rhombohedral LaAlO3 in R-3c by r2SCAN+rVV10 => bulk modulus B 206 GPa; vs experiment: bulk modulus 177 GPa (rhombohedral perovskite, XRD)
Dy2B4O9 in P-1 by r2SCAN meta-GGA => shear elastic modulus 93 GPa, tensile modulus 235 GPa
HfSiAs in P4/nmm, (0 0 1) surface, slab: large by RPBE => hydrogen adsorption energy calculated with the RPBE functional -0.225 eV, adsorption energy of CO calculated with the RPBE functional -0.35 eV, ΔE_H* − ΔE_CO* from RPBE 0.13 eV
MAX-phase Ti2GaN, face: (0 0 1) by r2SCAN+rVV10 => γ_(001) for the most stable termination 2.18 J/m^2, (001) work function for the energetically most favorable termination 4.25 eV
Sc5Sb2Te2 in Cmce, (100) surface by BEEF-vdW, on RPBE's structures => O adsorption energy (BEEF-vdW) -3.35 eV
Ag3SbO4 in P-43n by HSE06 hybrid DFT => calculated direct band gap 0.64 eV, calculated electronic band gap E_g with SOC included 0.45 eV
BaMg2Ga2N4 in P4/m by r2SCAN+rVV10 => shear elastic modulus 79 GPa, tensile modulus 198 GPa
RhIr4 in I4/m, (1 2 1) surface by r2SCAN meta-GGA => workfunction 5.46 eV
Ca2HgSe3 in Cc by r2SCAN+rVV10 => ΔH_f -1.37 eV per atom
Ti9O17 in P-1 by r2SCAN+U => maximum on-site magnetic moment 0.58 μB, saturation magnetic polarisation J_s 0.00 T, min(E_non-FM) − E_FM -7 meV per magnetic atom
realgar (As4S4) by TASK => calculated VBM–CBM gap 2.21 eV; vs experiment: band gap 2.4 eV (single crystal, photoconductivity threshold)
spinel ZnGa2O4 in Fd-3m by G0W0 with spin-orbit coupling => calculated VBM–CBM gap 4.98 eV